Calculated properties

gamma-Ni2SiO4; r²SCAN; average volume per atom: 9.3 Å^3/atom [measured: volume 9.30 Å³/atom (293 K, diffraction)]
wurtzite MnN; r²SCAN; E_form: -0.41 eV/atom
Ti2AsTe2 [P-3m1]; r2SCAN+rVV10; calculated band gap: 0.00 eV
BaSr2MgSi2O8 [P-3m1]; r²SCAN; density: 4.71 g/cm³; E_hull (compound itself excluded from the hull): -16 meV atom⁻¹; cohesive energy: 6.08 eV/atom
Mg7Zr3As4Se6 [R3m]; r2SCAN+rVV10; density: 4.96 g/cm³; E_hull (compound itself excluded from the hull): 21 meV atom⁻¹; cohesive energy: 4.29 eV/atom; N(E_F): 0.15 per eV per atom
MgSiN2 [R-3m]; r²SCAN; compression modulus: 245 GPa [measured: MgSiN2 (Pna21): bulk modulus 184 GPa (powder)]
Ba2UZrO6 [Fm-3m]; r²SCAN; E_form: -3.48 eV/atom
ZnSc2Se4 [Fd-3m], compare: mixture; LDA against the same mixture; LDA decomposition energy (compound minus competing-phase mixture): 27 meV atom⁻¹
Ta5Al3C [P63/mcm]; r²SCAN; E_form: -0.41 eV/atom
Li3NbSeS3 [I-43m]; HSEsol; E_form: -1.27 eV/atom
TlMgPS4 [I222], gap: HSE06, wavelength: 589, thickness: 500; r2SCAN+rVV10 with independent particles and HSE06's gap; high-frequency dielectric constant ε_∞ in the independent-particle approximation: 4.95
Fe3As2P4 [Pnnm], compare: mixture; RPBE against the same mixture; ΔE_RPBE vs. competing-phase mixture: 57 meV atom⁻¹
K15Pb2 [I4/mmm]; r²SCAN; magnetization M: 0.00 μB/atom
MoO3 [P21/c]; r2SCAN+rVV10; compression modulus: 46 GPa
YMn3O6 [Pmc21]; r²SCAN; E_form: -2.52 eV/atom
CeB2C2 [P4/mbm]; the free ion's multiplets; free-ion μ_eff of the f ion at room temperature: 2.6 μ_B
Cs2Pd3Se4 [R-3m]; r²SCAN; magnetization M: 0.00 μB/atom
La12Mn2Ag3Zn2 [Immm]; r²SCAN; density: 6.46 g/cm³; cohesive energy: 3.51 eV/atom; N(E_F): 1.016 per eV per atom
TaMnCo2As2 [P-4m2]; GGA-PBE; density: 9.20 g/cm³; E_hull (compound itself excluded from the hull): 17 meV atom⁻¹; cohesive energy: 4.98 eV/atom; N(E_F): 0.35 per eV per atom
Li2V(PO4)F [C2/c]; r2SCAN+U; magnetization M: 0.00 μB/atom
HgGa2O4 [Fd-3m]; r2SCAN+rVV10; shear modulus: 49 GPa; Young modulus: 134 GPa
CmVO4 [I41/amd]; r²SCAN; average volume per atom: 14.2 Å^3/atom
FeIn2O5H [C2/c]; r2SCAN+rVV10; density: 6.26 g/cm³; E_hull (compound itself excluded from the hull): 117 meV atom⁻¹; cohesive energy: 4.60 eV/atom
MnFe3N4 [P-43m]; r²SCAN; highest magnetic moment on any atom: 3.14 μ_B; saturation magnetic polarisation J_s: 0.10 T; abs((N_↑ − N_↓)/(N_↑ + N_↓)) at E_F: 62 %; lowest energy among non-FM spin configurations, referenced to FM: -241 meV per magnetic atom
Cs2K2AuBi [P-6m2]; HSE; calculated minimum direct band gap: 1.15 eV
LiGeIrO4 [Imma]; HSE; calculated band gap: 3.82 eV
K4MnO3I2 [P21/m]; r²SCAN; magnetization M: 0.00 μB/atom
YFe4Ni8 [I4/mmm]; r²SCAN; average volume per atom: 12.2 Å^3/atom
LaIr3PbB [P6/mmm]; r²SCAN; average volume per atom: 17.4 Å^3/atom
beta-Li3N; the RPA on formation and cohesion (on PBEsol's orbitals); random-phase-approximation (RPA) formation energy: -0.42 eV/atom; cohesive energy in the random-phase approximation: 2.73 eV/atom [measured: Li3N (P6/mmm): formation enthalpy -164.6 kJ/mol (298 K)]
Tl3AsI6 [Fm-3m]; r2SCAN+rVV10; magnetization M: 0.00 μB/atom
Al3O3N [R-3m]; GGA-PBE; compression modulus: 211 GPa